Computed values

Crystal & Space group & System & measured & Method & Remark & Result \\
\hline
yttrium copper silicide YCuSi$_{3}$ & P2/m, No. 10 & - & - & PET-MAD-S 1.6 (machine-learned potential) & - & B$_{0}$ 100 GPa \\
ScPtSn intermetallic & P6$_{3}$mc, No. 186 & (11-20) surface plane, 9.0 Å film & - & r²SCAN & - & average nearest-neighbor distance ⟨d$_{NN}$⟩ 2.637 Å; film thickness t from the outermost nuclear positions 7.363 Å; minimum distance between any two atoms 2.561 Å \\
D022 VPt$_{3}$ & I4/mmm, No. 139 & Ir$_{V}$, 1 in 8 & - & r²SCAN & - & ΔE$_{sub}$ 1.95 eV \\
Ti5Cu3Al2 & P3m1 & neutral Al vacancy (site 1 of 2), 40-atom cell & - & r²SCAN & - & density of states within about 0.4 eV of the Fermi energy 0.833 states/eV per atom \\
Mg14InSn & P4/mmm & - & - & r²SCAN & - & density of states within about 0.4 eV of the Fermi energy 0.378 states/eV per atom \\
BaAu2AgGa & I-4m2 & (100) surface, 8.9 Å film & - & HSE & - & computed band gap E$_{g}$ 0.00 eV \\
copper tin gallium oxide CuSn$_{2}$GaO$_{4}$ & C2/m, No. 12 & S$_{O}$ (next to 1 Ga and 3 Sn), 1 in 16 & - & r²SCAN & - & a-axis lattice constant 12.23 Å; cell length b 3.298 Å; c-axis length 6.197 Å; average distance from the impurity site to the 4 nearest atoms 2.540 Å; ΔV/V (per-atom volumes) 6.922 % \\
calcium nickel silicide Ca$_{3}$Ni$_{7}$Si$_{2}$ & R-3m, No. 166 & - & - & optB86b-vdW & - & density of states within about 0.4 eV of the Fermi energy 0.561 states/eV per atom \\
Ba2ScTaO6 & P4/mmm & neutral O vacancy (next to 2 Ta), 40-atom cell & undoped Ba2ScTaO6 (Fm-3m): band gap 4.66 eV (powder, diffuse reflectance) & HSE & - & computed largest eigenvalue gap in the neighborhood of the Fermi level 2.681 eV; computed energy separation between the highest filled and lowest empty states 1.698 eV \\
(1 0 1)-oriented As1 F1 La1 Rh1 surface & P4/nmm, No. 129 & 10.9 Å film & - & GGA-PBEsol & - & density of states within about 0.2 eV of the Fermi energy 0.365 states/eV per atom \\
La5GaAl2 & I4/mcm & Sn substituting for Al, 1 in 8 & - & r2SCAN-L & doubtful: the cells may differ in a second way, such as a distortion that only some of them made, so their differences needn't come from the stated change & density of states within about 0.4 eV of the Fermi energy 1.014 states/eV per atom \\
Al3 As2 Ga3 P4 & P3m1, No. 156 & neutral V$_{Ga}$ (site 1 of 3), 48-atom cell, from the pure elements & - & MACE-MPA-0 (machine-learned potential) & - & E$_{f}$ 3.20 eV \\
barium aluminum telluride BaAl$_{2}$Te$_{4}$ & P4/nbm, No. 125 & (1 0 0) surface plane, 4.2 Å film & - & BEEF-vdW & - & CBM depth below vacuum 3.42 eV \\
B2 ScIr & - & neutral V$_{Ir}$, 32-atom cell, Ir-rich & - & PET-OMat-S (machine-learned potential) & - & E$_{f}$ 1.90 eV \\
SrCuNiF6 & C2 & neutral F interstitial, 27-atom cell & - & LC-ωPBE & doubtful & computed largest eigenvalue gap in the neighborhood of the Fermi level 6.313 eV \\
BaPt$_{2}$Ga$_{2}$ intermetallic & P4/nmm, No. 129 & (1 0 0) surface plane, 8.9 Å film & - & r²SCAN & - & workfunction 3.35 eV \\